Task: estimate the PBEsol result for Ba₂ZrTiSe₆ [P3̄m1, no. 164].
Answer: volume per atom 26 Å³ per atom

Task: estimate the MACE-MPA-0 (machine-learned potential) result for TiHfCN [R3m, no. 160] (under uniaxial strain of +2.4% in the [0001] direction).
Answer: strain energy E_s 7.628 meV per atom and σ (uniaxial, tension positive) 9.207 GPa

Task: estimate the r2SCAN+D3(BJ) result for sulfur [Pnnm, no. 58].
Answer: total-energy difference E − E_R3̄ -28.69 meV per atom

Q: What does PBE+D3(BJ) give for TiSn₂PtS₈ [P2/m, no. 10] ([100] axis strained by -2.25%, remaining dimensions unchanged)?
A: The average nearest-neighbor distance is 2.440 Å, the minimum first-shell distance around Pt is 2.390 Å and the distance from platinum to the furthest atom in its first coordination sphere is 2.395 Å.

Q: What does r2SCAN give for Ge5Si3 [P3m1] (remark: without LO-TO splitting)?
A: The ω_max(Γ) is 410 cm^-1.

Q: What does GW (G0W0@PBE) give for InGa₃Se₃S [P3m1, no. 156]?
A: The calculated band gap is 1.5 eV.

Q: What does rVV10 give for RuSi₂ [Fm3̄m, no. 225]?
A: The density of states within about 0.2 eV of the Fermi energy is 0.801 states/eV per atom and the ⟨v_F⟩ is 5.088 10⁵ m/s.

Q: What does r2SCAN give for tungsten mononitride [C2/m, no. 12]?
A: The density of states within about 0.2 eV of the Fermi energy is 0.199 states/eV per atom and the ⟨v_F⟩ is 5.766 10⁵ m/s.

Task: estimate the PBEsol result for zinc blende cadmium telluride [F4̄3m, no. 216] (under uniaxial strain of +3.6% in the [001] direction).
Answer: volume per atom 34 Å³ per atom
Experiment gives unstrained CdTe (F-43m) a volume of 34.01 Å³/atom (diffraction).

Task: estimate the PBE result for indium sulfide [Cc, no. 9].
Answer: lowest Γ-point phonon frequency excluding acoustic modes (imaginary reported as negative) 35.54 cm^-1

Q: What does r2SCAN give for a 2D sheet of Mo₂S₃Se (-0.75% uniaxial strain along the shortest lattice vector)?
A: The calculated smallest valence-to-conduction band gap at the same k-point is 1.733 eV.

Q: What does PBEsol give for CuAu-type InGaP₂?
A: The volume per atom is 23 Å³ per atom.

Q: What does r2SCAN give for InGa₃Sb₄ [R3m, no. 160]?
A: The volume per atom is 30 Å³ per atom.

Q: What does LDA give for Ge₂SiCN₄O₂ [P1, no. 1]?
A: The hole effective mass (harmonic mean over directions) is 1.579 m_e.

Task: estimate the PBEsol result for cubic perovskite calcium ruthenium trioxide (lattice fixed to that of SrRuO₃).
Answer: average nearest-neighbor distance 2.115 Å and avg. NN distance at the Ca site (12 neighbors) 2.762 Å

Task: estimate the PBE result for LiAg2Al [Fm-3m].
Answer: bulk modulus B 74 GPa

Task: estimate the MACE-MPA-0 (machine-learned potential) result for rock salt rubidium bromide [Fm3̄m, no. 225].
Answer: volume per atom 43 Å³ per atom
When RbBr (Fm-3m) is measured, the volume is 40.65 Å³/atom (diffraction).

Task: estimate the MACE-MPA-0 (machine-learned potential) result for strontium iron niobate [P4/mmm, no. 123] ((110) biaxial strain, ε = +3%).
Answer: strain energy E_s 18.35 meV per atom and half-trace of the in-plane stress tensor (compression negative) 7.160 GPa

Q: What does HSE06 give for Pb2SSe [Pmm2] (+1% uniaxial strain along [010]) (remark: doubtful: the step to a band edge, which was taken from another method's bands, may not hold here)?
A: The calculated band gap is 1.0 eV.
Experiment gives unstrained PbS0.5Se0.5 (alloy, Fm-3m) a band gap of 0.33 eV (300 K).

Task: estimate the EAM (force field) result for PdCu₃ [Pmmm, no. 47].
Answer: volume per atom 13 Å³ per atom
In experiments on PdCu3 (P4/mmm), the volume is 12.50 Å³/atom (diffraction).

Task: estimate the Stillinger-Weber (force field) result for wurtzite mercury telluride ((112̄0) biaxial strain, ε = +1.5%).
Answer: strain energy E_s 2.905 meV per atom and half-trace of the in-plane stress tensor (compression negative) 0.919 GPa

Task: estimate the PET-MAD-S 1.6 (machine-learned potential) result for Sn₂Ge₂SeTe₃ [Cm, no. 8] (under uniaxial strain of -1% in the [001] direction).
Answer: volume per atom 29 Å³ per atom

Task: estimate the SevenNet-0 (machine-learned potential) result for orthorhombic lanthanum scandate.
Answer: volume per atom 14 Å³ per atom
Measurements on it find a volume of 13.31 Å³/atom (diffraction).

Q: What does vdW-DF give for palmierite-type strontium orthovanadate (under uniaxial strain of +1.2% in the [0001] direction)?
A: The calculated smallest valence-to-conduction band gap at the same k-point is 3.636 eV.
As measured, unstrained Sr3V2O8 (R-3m) has a band gap of 3.45 eV (powder, 295 K, UV-visible diffuse reflectance).